Simulation summary

When ordered Sc₀.₅In₀.₅N [No. 12] (-0.8% strain applied along the [001] axis) is calculated with DFT (LDA) (remark: doubtful), the mh* (harmonic average over directions) is 0.578 mₑ.
We ran DFT-HSE06 on CuGaBr₄ [No. 10] (in the unit cell of CuGaCl₄) (remark: doubtful: the step to a band edge, which was taken from another method's bands, may not hold here) and found that its theoretical bandgap is 1.3 eV.
When Bi₂RuLaO₆ [No. 146] is calculated with MACE-MPA-0 (machine-learned potential), the softest optical mode frequency at q = 0 (negative if unstable) is 63.67 cm-1.
We ran DFT-PBE on Sm2V2Ni3Ge3 [Ibam] and found that its cell parameter a is 9.380 Å, its b-axis lattice constant is 12.18 Å and its c-axis lattice parameter is 6.027 Å.
When ordered CuAl₀.₅Ga₀.₅O₂ [No. 164] (-1% isotropic strain within the (0001) plane) is calculated with GW (G₀W₀@PBEsol), the theoretical bandgap is 2.4 eV. As measured, unstrained CuAl0.5Ga0.5O2 (alloy, R-3m) has a band gap of 2.84 eV (optical absorption).
We ran HSE06@PBE on ordered Sn₀.₅GeSi₁.₅N₄ [No. 12] (+3.6% strain applied along the [100] axis) and found that its theoretical minimum direct band gap is 2.156 eV.
When CdHgBeTe3 [P3m1] is calculated with GW (G₀W₀@PBE), the theoretical minimum direct band gap is 0.857 eV.
We ran PBE+D3(BJ) on thortveitite-type indium pyrosilicate (+2.25% isotropic strain within the (100) plane) (remark: doubtful) and found that its mh* (harmonic average over directions) is 2.046 mₑ.
We ran DFT-r2SCAN on Cs₂MnTe₂ [No. 72] (-1.5% strain applied along the [010] axis) and found that its cell parameter a is 8.049 Å, its b-axis lattice constant is 15.20 Å, its c-axis lattice parameter is 7.275 Å, its crystal density is 4.299 g cm⁻³, its average nearest-neighbor distance is 3.220 Å and its minimum distance from Mn to its nearest neighbors is 2.782 Å. Measurements on Cs2MnTe2 (Ibam) find a = 7.963, b = 15.198, c = 7.139 Å (diffraction, on the paper's own axes).
We ran PET-MAD-S 1.6 (machine-learned potential) on Ni₅Ge₃ [No. 15] (-2% isotropic strain within the (100) plane) and found that its V/N is 12 Å^3/atom.
We ran optB88-vdW on FeCo6Ni5 [P3m1] and found that its total magnetic moment per atom is 1.3 Bohr magnetons per atom.
When NdNi₉In₂ [No. 127] is calculated with DFT-PBE, the V/N is 14 Å^3/atom.
When ordered Sn₀.₁Si₀.₄Ge₀.₅ [No. 160] (+1% isotropic strain within the (11-20) plane) is calculated with MACE-MPA-0 (machine-learned potential), the V/N is 23 Å^3/atom.
We ran Tersoff (force field) on silicon dioxide [No. 182] (-1.5% isotropic strain within the (11-20) plane) and found that its E_strained − E_unstrained is -2.218 meV atom⁻¹ and its half-trace of the in-plane stress tensor (compression negative) is -0.598 GPa.
When HfSn₂SiO₈ [No. 65] (+3% isotropic strain within the (001) plane) is calculated with HSE06@PBE, the theoretical minimum direct band gap is 3.712 eV.
We ran DFT-r2SCAN on Pt₂NiAg₂Cu₇ [No. 25] (+1% isotropic strain within the (001) plane) and found that its near-Fermi-level density of states (DOS, window half-width ≈ 0.4 eV) is 0.424 states/eV per atom.